Calculated properties

Crystal & Symmetry & Case & Method & Remark & Result & expt. \\
\hline
KRb2Cu3As2 & R-3m & - & DFT (PBEsol) & - & V/N 26 Å³/atom & - \\
VTiSiGe3 & C2 & - & PET-OMAD-S (machine-learned potential) & - & G_Hill 98.92 GPa; isotropic Young's modulus in the Voigt–Reuss–Hill (VRH) scheme 238.4 GPa; Poisson's ratio (Voigt–Reuss–Hill average) 0.205; polycrystalline P-wave velocity 6.348 km s⁻¹; shear sound speed (polycrystalline) 3.866 km s⁻¹; elastic Debye temperature θD 522.4 K & - \\
SrRu2O6 & P-31m & biaxial ε∥ = -3%, (0001) plane & MGGAC & - & calculated band gap 0.0 eV & unstrained SrRu2O6 (P-31m): band gap 0.4 eV (single crystal, 10 K, Ru L3 RIXS) \\
rutile SnO2 & - & - & PET-OMAD-S+D3(BJ) (machine-learned potential) & without LO-TO splitting & maximum zone-center phonon frequency (no LO-TO splitting) 741 1/cm & highest zone-centre phonon 777 cm⁻¹ (rutile, single crystal, B2g mode) \\
MgGeTe2 & R-3m & - & TASK & doubtful & average electron effective mass 0.23 m_0 & - \\
In4N2PAs & R3m & - & HISS & - & calculated band gap 0.0 eV & - \\
Ba2RhPd & R3m & uniaxially strained by +0.75% along [1-100] & DFT (PBEsol) & - & V/N 36 Å³/atom & - \\
MgIn2SnN4 & I-42m & - & HSE06 hybrid DFT & doubtful & E_f -0.1 eV atom⁻¹ & - \\
Fe2Co & P-3m1 & - & SevenNet-l3i5 (machine-learned potential) & - & E_f -0.1 eV atom⁻¹ & - \\
K2Al2SeS3 & P1 & - & DFT-LDA & doubtful: it includes the strain energy of another functional's geometry & E_f -1.3 eV atom⁻¹ & - \\
In2GaNSb2 & P-4m2 & - & DFT (PBEsol) & - & K0 63 GPa & - \\
In2BSb3 & P3m1 & - & PET-MAD-S 1.6+D3(BJ) (machine-learned potential) & - & V/N 29 Å³/atom & - \\
LiS8 & C2/m & - & rVV10 & - & d_avg (S site to first-shell neighbours) 1.928 Å & - \\
KTlSi & P-6m2 & - & r2SCAN+D4 & - & V/N 32 Å³/atom & - \\
BaHgAsH & P4/nmm & biaxial ε∥ = -1.5%, (001) plane & HSE06 hybrid DFT & doubtful: it relaxed to a cell whose proportions differ from the given one's by over 8% & V/N 23 Å³/atom & - \\
Cs2PbBr3I & I4mm & - & DFT (PBEsol) & - & E_f -1.5 eV atom⁻¹ & - \\
LiTaIrAl & F-43m & biaxial ε∥ = +4.5%, (001) plane & r2SCAN+D3(BJ) & doubtful & static dielectric constant κ 34 & - \\
Be4Zn4S7Se & P3m1 & - & DFT (PBEsol) & - & K0 84 GPa & - \\
SrThCl6 & R-3 & - & r2SCAN meta-GGA & - & calculated band gap 5.2 eV & - \\
VSn2Se4Te2 & C2/m & - & TPSS & not the ground state; doubtful: it includes the strain energy of another functional's geometry & E_f -0.3 eV atom⁻¹ & - \\
InSnBi & Cm & - & DFT (PBEsol) & - & N(E) within ~0.4 eV of EF 0.535 states/eV per atom & - \\
hexagonal ZnSe & - & uniaxially strained by -0.5% along [11-20] & PBE0 & - & calculated minimum vertical band gap 3.084 eV & unstrained ZnSe (wurtzite, P63mc): band gap 2.8 eV (0 K, direct) \\
ScAuAg & I4mm & uniaxially strained by +2% along [110], zero transverse strain & HSE06 hybrid DFT & - & N(E) within ~0.2 eV of EF 0.288 states/eV per atom; Fermi-surface average of vF 6.749 10⁵ m/s; E_strained − E_unstrained 4.837 meV/atom; uniaxial tensile stress (negative in compression) 4.022 GPa & - \\
MgLaAgSi2 & I-4m2 & - & r2SCAN+rVV10 & - & E_f -0.5 eV atom⁻¹ & - \\